At the DFT (r2SCAN) level, an Y dopant on a La site (YLa) in AlLaB2O6 [#148] (1 of 4 replaced) shows an a-axis lattice constant of 4.776 Å, a c of 15.73 Å, a ⟨dNN⟩ (dopant site, 6-fold coordination) of 2.350 Å and a volume change per atom of -1.797 %. According to hybrid DFT (HSE06), Fe substituting for Al in chalcopyrite AgAlS2 [I-42d] (25% Fe) has an a-axis lattice constant of 5.733 Å, a c of 10.46 Å, a ⟨dNN⟩ (dopant site, 4-fold coordination) of 2.286 Å and a volume change per atom of 0.391 %. At the DFT (r2SCAN) level, ScRhNiSi3 [C2/m] shows an a-axis lattice constant of 5.518 Å, a lattice constant b of 5.519 Å and a c of 12.02 Å. As measured, CuLaO3 (R-3c) has a = 5.499, c = 13.217 Å (diffraction). At the DFT (r2SCAN) level, CuLaO3 [#167] shows an a-axis lattice constant of 5.496 Å and a c of 13.16 Å. At the DFT (PBEsol) level, Co substituting for Ir in fcc Ir [Fm-3m] (1 in 27) shows an a-axis lattice constant of 3.822 Å, a ⟨dNN⟩ (dopant site, 12-fold coordination) of 2.686 Å and a volume change per atom of -0.876 %. According to DFT (PBEsol), a K dopant on a La site (KLa) in ZnLa2Ge [#225] (1 of 16 replaced) has an a-axis lattice constant of 7.386 Å, a ⟨dNN⟩ (dopant site, 8-fold coordination) of 3.274 Å and a volume change per atom of 0.614 %. According to r²SCAN+D3(BJ), a P dopant on a Te site (PTe) (site 1 of 3) in Al4Ga4Te3Se5 [#156] (1 of 9 replaced) has an a-axis lattice constant of 3.865 Å, a c of 32.70 Å, a ⟨dNN⟩ (dopant site, 3-fold coordination) of 2.303 Å and a volume change per atom of -1.832 %. At the DFT (r2SCAN) level, a Fe dopant on a Pt site (FePt) in NiPtIrHf [#47] (1 of 8 replaced) shows an a-axis lattice constant of 3.824 Å, a lattice constant b of 3.864 Å, a c of 3.987 Å, a ⟨dNN⟩ (dopant site, 12-fold coordination) of 2.729 Å and a volume change per atom of -0.507 %. According to DFT (r2SCAN), a Pt dopant on a Ti site (PtTi) in AlTi2C MAX phase [#194] (x_Pt = 25%) has an a-axis lattice constant of 3.108 Å, a c of 13.23 Å, a ⟨dNN⟩ (dopant site, 3-fold coordination) of 2.199 Å and a volume change per atom of -0.143 %. According to DFT (r2SCAN), a Ga dopant on a Zn site (GaZn) (site 1 of 7) in Zn7MgO8 [#160] (1 of 21 replaced) has an a-axis lattice constant of 3.228 Å, a c of 63.09 Å, a ⟨dNN⟩ (dopant site, 4-fold coordination) of 1.881 Å and a volume change per atom of 0.487 %. At the DFT (r2SCAN) level, a Ti dopant on a Pd site (Ti_Pd) in A15 PdV3 (1 of 8 replaced) shows an a-axis lattice constant of 4.787 Å, a ⟨dNN⟩ (dopant site, 12-fold coordination) of 2.664 Å and a volume change per atom of 0.400 %. According to DFT (r2SCAN), Sn3PbBa4O12 [#229] has an a-axis lattice constant of 8.340 Å. According to DFT (r2SCAN), a Ga dopant on a Cd site (GaCd) (site 1 of 5) in ZnCd5S5Te [#156] (1 of 20 replaced) has an a-axis lattice constant of 4.177 Å, a c of 20.51 Å, a ⟨dNN⟩ (dopant site, 4-fold coordination) of 2.381 Å and a volume change per atom of -0.228 %. According to DFT (r2SCAN), VWIr2 [P4/mmm] has an a-axis lattice constant of 3.874 Å and a c of 3.806 Å. According to DFT (r2SCAN), a Pd dopant on an Au site (PdAu) (site 2 of 2) in Au2RhSc [#119] (1 of 16 replaced) has an a-axis lattice constant of 4.083 Å, a c of 8.001 Å, a ⟨dNN⟩ (dopant site, 12-fold coordination) of 2.845 Å and a volume change per atom of -0.378 %. At the DFT (r2SCAN) level, Hf2Te [#12] shows an a-axis lattice constant of 15.24 Å, a lattice constant b of 3.756 Å, a c of 10.09 Å, a theoretical density of 11.15 g/cc, a mean nearest-neighbor separation of 2.931 Å and a β (conventional cell) of 90.49 deg. According to hybrid DFT (HSE06), Rb4Cl3Br [#139] has an a-axis lattice constant of 6.749 Å and a c of 13.47 Å. According to DFT (r2SCAN), TaLaN2O [#42] has an a-axis lattice constant of 7.899 Å, a lattice constant b of 8.221 Å and a c of 8.148 Å. At the DFT (r2SCAN) level, a Cl dopant on an O site (Cl_O) (next to 1 Hf and 2 Nb) in VNb2HfO8 [#65] (1 of 16 replaced) shows an a-axis lattice constant of 6.599 Å, a lattice constant b of 7.170 Å, a c of 6.210 Å, a ⟨dNN⟩ (dopant site, 3-fold coordination) of 2.538 Å and a volume change per atom of 5.450 %. At the rVV10 level, a Bi dopant on a Se site (BiSe) (site 3 of 4) in Ga8Te3Se4S [#1] (1 of 8 replaced) shows an a-axis lattice constant of 3.977 Å, a lattice constant b of 6.838 Å, a c of 16.88 Å, a ⟨dNN⟩ (dopant site, 3-fold coordination) of 2.776 Å and a volume change per atom of 1.051 %. At the DFT (r2SCAN) level, Ga8PdMg2 [#123] shows an a-axis lattice constant of 4.183 Å and a c of 11.11 Å. According to DFT (r2SCAN), AlCr4Nb5 [#123] has an a-axis lattice constant of 3.130 Å and a c of 15.45 Å. At the DFT (r2SCAN) level, a B dopant on a N site (BN) in Co2CaSi2N [#139] (1 of 5 replaced) shows an a-axis lattice constant of 3.728 Å, a c of 11.85 Å, a ⟨dNN⟩ (dopant site, 2-fold coordination) of 1.862 Å and a volume change per atom of 1.694 %. At the DFT (r2SCAN) level, an I dopant on a Te site (ITe) (site 2 of 3) in Hg3CdTe4 [#31] (1 of 16 replaced) shows an a-axis lattice constant of 9.360 Å, a lattice constant b of 8.121 Å, a c of 7.640 Å, a ⟨dNN⟩ (dopant site, 4-fold coordination) of 3.208 Å and a volume change per atom of 2.275 %.